With PBEsol, we obtain for tetragonal yttrium niobate (I4$_{1}$/a) (under 5 GPa pressure) a theoretical band gap of 3.82 eV. In experiments on YNbO4 (C2/c) at ambient pressure, the band gap is 4.4 eV (transmittance).

With SevenNet-l3i5 (machine-learned potential), we obtain for Mg2CdPAs (P3m1) (+2.4% biaxial strain in the (0001) plane, other dimensions held) (remark: without LO-TO splitting) a highest-frequency Γ mode without LO–TO splitting of 268 cm^-1.